HSE06 predicts that the manganese oxide Mn₃O₄ [I4₁/amd, #141] (structure optimized with r2SCAN+U) has a calculated E_gap of 2.77 eV.
HSE06+D3 gives the erbium chloride ErCl₃ [C2/m, #12] an atomic volume of 28.5 Å³/atom.
Experimentally, CsPbI2Br (P21/m) has a volume of 48.16 Å³/atom (295 K, diffraction). vdW-DF2 predicts that CsPbI₂Br [Pnma, #62] has an atomic volume of 49.1 Å³/atom.
r2SCANh predicts that K₂Mg(CO₃)₂ [R-3m, #166] has a calculated E_gap of 5.96 eV.
In experiments on CoSe2 (Pa-3), the formation enthalpy is -92.5 kJ/mol (298.15 K, from cell measurements at 343 to 431 K, electrochemical cell). BEEF-vdW gives cubic CoSe₂ [Pa-3, #205] a ΔE_f of -0.21 eV per atom.
PBEsol predicts that h-HoMnO₃ (remark: in its own antiferromagnetic order; 4f moments left out) has a magnetic moment of 0.00 μB/atom.
rVV10 predicts that intermetallic YAu₂ [I4/mmm, #139] has an atomic volume of 21.8 Å³/atom.
When PbTe (Fm-3m) is measured, the zone-centre TO phonon is 32 cm⁻¹. PBE predicts that rocksalt PbTe [Fm-3m, #225] has a transverse optical phonon frequency at the Γ point of 24.3 cm⁻¹.